1. Bi2 Pb1 Sn1 [R3m, rhombohedral]: PBE+D3(BJ) E_form 0.25 eV/atom
2. Pt1 S2 [P-3m1, trigonal]: rVV10 (remark: without LO-TO splitting) highest Γ-point phonon frequency 318 cm^-1; vs expt.: Pt1 S2 (P-3m1): highest zone-centre phonon 343 cm⁻¹ (film, Raman)
3. 24R-SiC: PET-OMAD-S (machine-learned potential) E_form -0.27 eV/atom; vs expt.: SiC (cubic, beta, F-43m): formation enthalpy -65.3 kJ/mol (298.15 K)
4. CaI2 [P42/mnm]: rSCAN calculated lowest direct band-gap energy E_dir 3.744 eV